Task: estimate the r²SCAN+SOC result for Ge<sub>3</sub>Pb<sub>4</sub>Sn in R3m.
Answer: energy of formation 0.18 eV/atom

Task: estimate the DFT-PBEsol result for B<sub>4</sub>HfMo in Immm.
Answer: longitudinal speed of sound in a polycrystal 7.830 km/s, transverse speed of sound in a polycrystal 4.843 km/s and elastic Debye temperature 760.9 K

Task: estimate the DFT-r2SCAN result for CMgN<sub>2</sub> in R-3m (biaxial ε<sub>∥</sub> = +2%, (11-20) plane).
Answer: energy relative to the unstrained cell 7.659 meV/atom and mean in-plane stress, positive in tension 5.798 GPa

Task: estimate the DFT-PBEsol result for AsMg<sub>4</sub>P<sub>2</sub>Rb in P4/mmm.
Answer: lowest optical phonon at the zone centre (negative if imaginary) 33.47 cm⁻¹, mean electronic relative permittivity 7.002 and long-wavelength refractive index (mean over directions) 2.646

Q: What does DFT-HSE06 give for AgNiY in Imma (remark: doubtful: it relaxed to a cell whose proportions differ from the given one's by over 8%)?
A: The density of states within about 0.2 eV of the Fermi level is 0.410 states/eV per atom.

Task: estimate the DFT-PBEsol result for AuKNa<sub>2</sub>Se<sub>2</sub> in Pnnm.
Answer: shear modulus (Hill average) 10.10 GPa, Young's modulus (Hill average) 26.08 GPa, Poisson's ratio (Hill average) 0.291, longitudinal speed of sound in a polycrystal 2.720 km/s and transverse speed of sound in a polycrystal 1.478 km/s

Q: What does r²SCAN+SOC give for Al<sub>2</sub>Co<sub>5</sub>In in I4/mmm?
A: The net moment is 0.75 μB/atom.

Task: estimate the DFT-HSE06 result for AlBN<sub>2</sub> in Pm (biaxial ε<sub>∥</sub> = +2.4%, (100) plane).
Answer: calculated smallest direct gap 4.553 eV

Task: estimate the DFT-HSE06 result for V2S3 in R-3c (at 4 GPa).
Answer: density of states within about 0.2 eV of the Fermi level 0.192 states/eV per atom

Task: estimate the DFT-HSE06 result for Ta4Zr3TiSi4 in C2/m.
Answer: calculated band gap 0.00 eV

Task: estimate the DFT-r2SCAN result for L12 TiAl3 in Pm-3m.
Answer: elastic constant C44 87.91 GPa, Poisson's ratio (Hill average) 0.224, longitudinal speed of sound in a polycrystal 8.011 km/s, transverse speed of sound in a polycrystal 4.780 km/s and elastic Debye temperature 632.4 K
Experiment gives TiAl3 (I4/mmm) a Poisson's ratio of 0.18. Experiment gives TiAl3 (I4/mmm) a Debye temperature of 681 K (single crystal, 295 K, from elastic constants, ultrasonic velocities).

Task: estimate the HSE06+BSE result for KORb in F-43m.
Answer: binding energy of the lowest direct exciton 0.696 eV, energy of the lowest bright exciton 2.705 eV, onset of strong absorption (10 per μm) 2.554 eV, reflectance at 589 nm 13.54 % and refractive index at 589 nm 2.165

Task: estimate the DFT (LDA) result for 1T-HfSe<sub>2</sub> (at p = 1.5 GPa).
Answer: calculated band gap 0.15 eV
In the lab, HfSe2 (CdI2 type, P-3m1) at ambient pressure shows a band gap of 1.13 eV (indirect, optical absorption).

Q: What does DFT-HSE06 give for BiGeV in I4mm?
A: The volume is 19.0 Å³/atom.

Q: What does DFT-r2SCAN give for AgCdCsO<sub>2</sub> in C2/m?
A: The calculated band gap is 1.39 eV.

Task: estimate the PET-OMAD-S (machine-learned potential) result for MgZnSi2P4 in I-4.
Answer: shear modulus (Hill average) 39.52 GPa, Young's modulus (Hill average) 102.1 GPa, elastic constant C11 120.4 GPa, elastic constant C12 62.41 GPa, elastic constant C13 65.09 GPa and elastic constant C33 110.5 GPa